First-principles data

DFT-LDA predicts that WNi (P4/mmm) (biaxially strained by +0.8% in the (001) plane) has a DOS near EF (about ±0.2 eV) of 0.841 states/eV per atom, an average Fermi velocity of 4.365 10⁵ m/s, an E_strained − E_unstrained of 2.301 meV atom⁻¹ and an average of the two in-plane principal stresses (tension taken as positive) of 4.069 GPa.
AM05 gives YGaGe (P-62m) (with the lattice vectors of YGaPb) (remark: doubtful) a DOS near EF (about ±0.2 eV) of 0.549 states/eV per atom.
optB88-vdW predicts that InGa2AlSe6 (R3) (-2% uniaxial strain along [0001]) (remark: doubtful: the k-mesh, or the interpolation on it, may be too coarse) has a DOS near EF (about ±0.2 eV) of 0.023 states/eV per atom.
DFT (PBE) gives AuAg2In2 (Aea2) (at 2 GPa) (remark: doubtful) a DOS near EF (about ±0.2 eV) of 0.373 states/eV per atom.
MS2 gives Nb₄N₂O (P-6m2) a DOS near EF (about ±0.2 eV) of 0.446 states/eV per atom.
r2SCAN meta-GGA predicts that Co₃Pd₃In₂Bi₂ (Pmm2) has a DOS near EF (about ±0.2 eV) of 0.565 states/eV per atom, a spin polarization near the Fermi level of -16.64 % and a largest on-site spin moment of 1.738 μ_B.
DFT-LDA gives Si₄CSn₃ (Pm) a DOS near EF (about ±0.2 eV) of 0.183 states/eV per atom.
DFT (PBE) gives Cu₂AuIn (F-43m) (at 8 GPa) a DOS near EF (about ±0.2 eV) of 0.253 states/eV per atom and an average Fermi velocity of 13.09 10⁵ m/s.
DFT (PBEsol) predicts that NdLa (R-3m) (+0.75% biaxial strain in the (0001) plane) has a DOS near EF (about ±0.2 eV) of 7.995 states/eV per atom, an average Fermi velocity of 0.683 10⁵ m/s, a spin polarization near the Fermi level of 82.57 % and a largest on-site spin moment of 3.521 μ_B.
DFT (PBE) predicts that β′-AgZn has a DOS near EF (about ±0.2 eV) of 0.250 states/eV per atom, an average Fermi velocity of 13.99 10⁵ m/s, a G_VRH of 23.03 GPa, an E_VRH of 63.85 GPa, a C11 of 100.2 GPa and a C12 of 90.01 GPa. In the lab, AgZn (Pm-3m) shows a C11 of 101.9 GPa (ultrasonic pulse-echo data of Matsuo 1980).
DFT (PBE) gives Ti₄C₃N (R-3m) (biaxially strained by -1.5% in the (0001) plane) a DOS near EF (about ±0.2 eV) of 0.222 states/eV per atom, an E_strained − E_unstrained of 8.648 meV atom⁻¹ and an average of the two in-plane principal stresses (tension taken as positive) of -9.158 GPa.
DFT (PBE) predicts that In₄ClSe₂S (Cm) has a DOS near EF (about ±0.2 eV) of 0.497 states/eV per atom.
DFT (PBEsol) predicts that TiNbO₄ (I-4m2) (biaxially strained by +1.6% in the (001) plane) has a DOS near EF (about ±0.2 eV) of 0.596 states/eV per atom, a spin polarization near the Fermi level of 59.80 % and a largest on-site spin moment of 0.327 μ_B.
DFT (PBE) predicts that ordered Ta₀.₅Nb₀.₅Co₃ (P-6m2) (biaxially strained by +1.2% in the (0001) plane) has a DOS near EF (about ±0.2 eV) of 0.983 states/eV per atom.
r2SCAN meta-GGA predicts that TiGe (P4/nmm) has a DOS near EF (about ±0.2 eV) of 0.564 states/eV per atom.
PW91 predicts that ZrCrN2 (P4/mmm) (on the lattice of ZrTiN2) has a DOS near EF (about ±0.2 eV) of 0.356 states/eV per atom, an average Fermi velocity of 5.740 10⁵ m/s, a spin polarization near the Fermi level of 19.49 % and a largest on-site spin moment of 2.617 μ_B.
r2SCAN meta-GGA predicts that GeC (Pmma) has a DOS near EF (about ±0.2 eV) of 0.188 states/eV per atom.
r2SCAN meta-GGA predicts that Be₂SbTaAs₄ (Pmm2) has a DOS near EF (about ±0.2 eV) of 0.381 states/eV per atom.
DFT (PBEsol) predicts that FeNi (R-3m) has a DOS near EF (about ±0.2 eV) of 0.907 states/eV per atom, an average Fermi velocity of 3.450 10⁵ m/s, a spin polarization near the Fermi level of -46.89 % and a largest on-site spin moment of 2.398 μ_B. When FeNi (alloy, Fm-3m) is measured, the ordered moment is 2.6 μB (for Fe, neutron diffuse scattering).
DFT (PBE) predicts that Co₂SSb₂O (Pm) ((010) in-plane biaxial strain of +1.5%, no out-of-plane cell relaxation) (remark: doubtful) has a DOS near EF (about ±0.2 eV) of 0.246 states/eV per atom.
DFT (PBEsol) predicts that TaNbN2 (Imm2) has a DOS near EF (about ±0.2 eV) of 0.066 states/eV per atom.
WC gives hcp Ru (P6₃/mmc) a DOS near EF (about ±0.2 eV) of 0.786 states/eV per atom and an average Fermi velocity of 6.856 10⁵ m/s.
r2SCAN meta-GGA gives Ta₂NbW₂C₅ (C2/m) (-0.75% uniaxial strain parallel to [001]) a DOS near EF (about ±0.2 eV) of 0.384 states/eV per atom, an E_strained − E_unstrained of 0.840 meV atom⁻¹ and a σ_uniaxial (tensile > 0) of -3.229 GPa.
DFT (PBEsol) gives Bi2RuFeO6 (R3) (remark: doubtful: the average over energy may be far from the value at the Fermi level itself, and can even change the other way) a DOS near EF (about ±0.2 eV) of 0.674 states/eV per atom.